Simulation summary

Q: What does DFT-PBEsol give for In2GaAlN4 [Pm, monoclinic]?
A: The lowest ω_opt(Γ) (< 0 if imaginary) is 92.61 cm^-1.

As measured, unstrained Si (Fd-3m) has a volume of 20.02 Å³/atom (diffraction).
Task: estimate the DFT (r2SCAN) result for R8 Si [R-3] (-0.5% uniaxial strain along [0001]).
Answer: average volume per atom 18.2 Å³/atom

Task: estimate the HSE06@PBE result for Sn2Pt2S7Se [P3m1, trigonal] (remark: doubtful: the step to a band edge, which was taken from another method's bands, may not hold here).
Answer: theoretical energy gap 1.08 eV

Task: estimate the DFT (r2SCAN) result for LiHgC12 [P6/mmm, hexagonal] (remark: doubtful: it relaxed to a cell whose proportions differ from the given one's by over 8%).
Answer: formation energy -0.09 eV per atom

Q: What does DFT-PBE give for Sn2GeSi [R3m, rhombohedral] (-1.2% uniaxial strain along [11-20])?
A: The average strain perpendicular to the loading direction is 0.333 %.

Task: estimate the DFT (LDA) result for MgBe2P2 [P-3m1, trigonal] (-0.8% uniaxial strain along [11-20]).
Answer: lowest ω_opt(Γ) (< 0 if imaginary) 162.4 cm^-1, average ε∞ 9.696 and polarization-averaged long-wavelength refractive index 3.114

Q: What does DFT (LDA) give for HfMoN2 [P-6m2, hexagonal] (remark: doubtful: it includes the strain energy of another functional's geometry)?
A: The formation energy is -1.25 eV per atom.

Task: estimate the DFT-PBEsol result for Hf2ZrN2 [R-3m, rhombohedral] (+2.4% biaxial strain in the (10-10) plane).
Answer: mean density of states in a window of roughly ±0.2 eV centred on EF 0.407 states/eV per atom